ordoñezite (zinc antimonate) by r2SCAN → volumetric mass density 6.60 g cm⁻³, cohesive energy 4.23 eV atom⁻¹ [experiment: density = 6.64 g/cm³ (ordonezite)]
SbF3 (Swarts reagent) (C2/m) by r2SCAN+rVV10 → calculated VBM–CBM gap 4.6 eV [experiment: SbF3 (Ama2): optical gap = 4.3 eV (UV-vis-NIR absorption edge)]
Ga2O3 (gallia) (P2_1) by r2SCAN → largest squared coupling factor of the longitudinal thickness mode 4.4 %, d33,max 8.6 pC/N, piezoelectric coefficient e33 along the direction of its maximum 1.19 C/m2, highest e31,f of a substrate-clamped film 1.08 C/m2, g33,max 63.3 mV m/N, maximum energy harvesting figure of merit e31,f²/ε 9.3 GPa
CaBC5 (C2) by r2SCAN → calculated VBM–CBM gap 0.0 eV
RhTi3H (P4_2/mmc) by r2SCAN+rVV10 (remark: the magnetic order is undecided) → magnetization M 0.0 μB per atom
KSbF6 (potassium antimony hexafluoride) (R-3) by r2SCAN+rVV10 → static k value 5
SnPbTe4 (P3m1), compare: mixture by RPBE → volume V from the Hammer–Hansen–Nørskov functional (RPBE) 38.96 Å³ per atom, ΔEf (RPBE) -0.087 eV atom⁻¹
RaRu2B2 (I4/mmm) by phonons alone in PBEsol, at 300 K → electron MFP at 300 K 3.2 nm